{"compound": "rhombohedral CaAl2As2", "space_group": "No. 166", "method": "GGA-PBEsol", "cell volume per atom [A^3/atom]": 23.0}
{"compound": "Rb2YBiS4", "space_group": "P2/m", "system": "at 4 GPa", "method": "GGA-PBEsol", "cell volume per atom [A^3/atom]": 25.2}
{"compound": "monoclinic ZnAu2GeS2Se2", "space_group": "No. 5", "method": "r²SCAN", "cell volume per atom [A^3/atom]": 24.1}
{"compound": "orthorhombic Fe5Co", "space_group": "No. 65", "method": "GGA-PBEsol", "cell volume per atom [A^3/atom]": 11.0}
{"compound": "Tl4Au4Se2TeS", "space_group": "Imm2", "method": "vdW-DF3-opt1", "cell volume per atom [A^3/atom]": 28.0}
{"compound": "trigonal BaIrAsO6", "space_group": "No. 149", "method": "r²SCAN", "cell volume per atom [A^3/atom]": 14.5}
{"compound": "tetragonal Ti2NiAl8", "space_group": "No. 123", "method": "LDA", "cell volume per atom [A^3/atom]": 14.8}
{"compound": "SrPbBr4", "space_group": "C2/m", "method": "r²SCAN+rVV10", "cell volume per atom [A^3/atom]": 35.8}
{"compound": "orthorhombic TlInZnSiTe4", "space_group": "No. 23", "method": "HSE06", "cell volume per atom [A^3/atom]": 30.9}
{"compound": "orthorhombic ZnPb3S2Se2", "space_group": "No. 25", "method": "vdW-DF2", "cell volume per atom [A^3/atom]": 29.9}
{"compound": "A15 Mo3Sn", "space_group": "No. 223", "system": "+1.6% (110) biaxial strain", "method": "GGA-PBEsol", "cell volume per atom [A^3/atom]": 16.5}
{"compound": "Pt5In", "space_group": "C2/m", "method": "GGA-PBEsol", "cell volume per atom [A^3/atom]": 15.7}
{"compound": "orthorhombic Ga2SSe2", "space_group": "No. 44", "method": "HSE12s", "cell volume per atom [A^3/atom]": 24.5}
{"compound": "Sr4SnS5", "space_group": "I4/mmm", "method": "GGA-PBEsol", "cell volume per atom [A^3/atom]": 26.1}
{"compound": "La4Sc", "space_group": "R-3m", "system": "at 1 GPa", "method": "r²SCAN", "cell volume per atom [A^3/atom]": 33.1}
{"compound": "cubic Ba2As", "space_group": "No. 225", "method": "TM", "cell volume per atom [A^3/atom]": 39.2, "measured": "Ba2As (I4/mmm): volume = 38.07 Å³/atom (diffraction)"}